Calculated properties

We ran MACE-MPA-0 (machine-learned potential) on Au2O2Se [I4/mmm, tetragonal] and found that its lowest optical phonon frequency at Γ (imaginary shown as negative) is -188.6 cm^-1.
When As3Sb [Pm, monoclinic] (at a pressure of 0.5 GPa) is calculated with DFT-LDA, the lowest optical phonon frequency at Γ (imaginary shown as negative) is 64.80 cm^-1.
When GeTiO3 [Pm-3m, cubic] is calculated with DFT (PBE), the lowest optical phonon frequency at Γ (imaginary shown as negative) is -236.5 cm^-1.
When Ir3NiGe2Si2 [Pm, monoclinic] is calculated with PET-OMat-S (machine-learned potential), the lowest optical phonon frequency at Γ (imaginary shown as negative) is 84.62 cm^-1.
We ran PET-OMat-S (machine-learned potential) on ordered Mg0.5Zn0.5O [R-3m, rhombohedral] (cell parameters taken from MgMnO2) and found that its lowest optical phonon frequency at Γ (imaginary shown as negative) is 127.0 cm^-1.
When perovskite KMgH3 ((001) plane strained biaxially by +1.5%) is calculated with PBE+D3, the lowest optical phonon frequency at Γ (imaginary shown as negative) is 178.1 cm^-1.
When an isolated sheet of SnSSe (+2.4% in-plane biaxial strain) is calculated with MACE-MPA-0 (machine-learned potential), the lowest optical phonon frequency at Γ (imaginary shown as negative) is 133.5 cm^-1.
When the scandium titanium aluminum oxide ScTiAl2O6 [P-3m1, trigonal] is calculated with PET-OMat-S (machine-learned potential), the lowest optical phonon frequency at Γ (imaginary shown as negative) is 125.2 cm^-1.
Measurements on unstrained NaH (B1, Fm-3m) find a refractive index of 1.47 (at 589 nm). When rock salt NaH ((001) plane strained biaxially by +0.5%) is calculated with DFT (PBEsol), the lowest optical phonon frequency at Γ (imaginary shown as negative) is 502.3 cm^-1, the average high-frequency dielectric constant is 3.259, the isotropically averaged refractive index n(λ → ∞) is 1.805 and the n_e − n_o is -0.004.
When ordered ZnSe0.5Te0.5 [R3m, rhombohedral] ((0001) plane strained biaxially by +1%) is calculated with PET-OMat-S (machine-learned potential), the lowest optical phonon frequency at Γ (imaginary shown as negative) is 42.88 cm^-1.
We ran DFT (PBE) on a sheet of CdBrI (-0.8% biaxial strain in its plane) and found that its lowest optical phonon frequency at Γ (imaginary shown as negative) is 55.00 cm^-1.
When the yttrium aluminum oxide YAlO3 [R32, rhombohedral] is calculated with SCAN, the lowest optical phonon frequency at Γ (imaginary shown as negative) is 129.3 cm^-1.
When the iron cobalt boride FeCoB2 [Pmn21, orthorhombic] is calculated with MACE-MPA-0 (machine-learned potential), the lowest optical phonon frequency at Γ (imaginary shown as negative) is 183.9 cm^-1.
We ran DFT (PBE) on the gallium yttrium nitride GaY3N4 [P3m1, trigonal] and found that its lowest optical phonon frequency at Γ (imaginary shown as negative) is 85.34 cm^-1.
When In4Al2N5P [Cm] is calculated with PET-OMAD-S (machine-learned potential), the lowest optical phonon frequency at Γ (imaginary shown as negative) is 66.92 cm^-1.
When defect chalcopyrite ZnGa2Se4 ((001) plane strained biaxially by -2%) is calculated with DFT (PBEsol), the lowest optical phonon frequency at Γ (imaginary shown as negative) is 77.72 cm^-1, the average high-frequency dielectric constant is 8.202 and the isotropically averaged refractive index n(λ → ∞) is 2.864.
When In3Ag5 intermetallic [Pm, monoclinic] is calculated with SevenNet-0 (machine-learned potential), the lowest optical phonon frequency at Γ (imaginary shown as negative) is 34.54 cm^-1.
We ran PET-OMat-S (machine-learned potential) on Hf2NbTiO8 [P-4m2] and found that its lowest optical phonon frequency at Γ (imaginary shown as negative) is -87.78 cm^-1.
When In5GaSb6 [P-4m2] is calculated with PET-MAD-S 1.6+D3(BJ) (machine-learned potential), the lowest optical phonon frequency at Γ (imaginary shown as negative) is 33.92 cm^-1.
We ran DFT-LDA on BN [Fmm2, orthorhombic] ((010) plane strained biaxially by +3%) and found that its lowest optical phonon frequency at Γ (imaginary shown as negative) is 743.7 cm^-1.
We ran r2SCAN meta-GGA on In2AlGaSb3As [Cm, monoclinic] and found that its lowest optical phonon frequency at Γ (imaginary shown as negative) is 41.27 cm^-1.
We ran SevenNet-0 (machine-learned potential) on Na2YTe2F [Cmmm, orthorhombic] and found that its lowest optical phonon frequency at Γ (imaginary shown as negative) is -109.3 cm^-1.
When HgZnTe2 [P3m1] is calculated with r2SCAN meta-GGA, the lowest optical phonon frequency at Γ (imaginary shown as negative) is 27.78 cm^-1.
Experimentally, LuTaO4 (M'-type fergusonite, P2/a, P2/c) at ambient pressure has an electronic permittivity of 4.18 (ceramic, 300 K, infrared reflectivity fit). We ran DFT (PBE) on the lutetium tantalum oxide LuTaO4 [P-4m2, tetragonal] (at a pressure of 20 GPa) and found that its lowest optical phonon frequency at Γ (imaginary shown as negative) is -97.65 cm^-1, its average high-frequency dielectric constant is 5.987, its isotropically averaged refractive index n(λ → ∞) is 2.447 and its n_e − n_o is -0.220.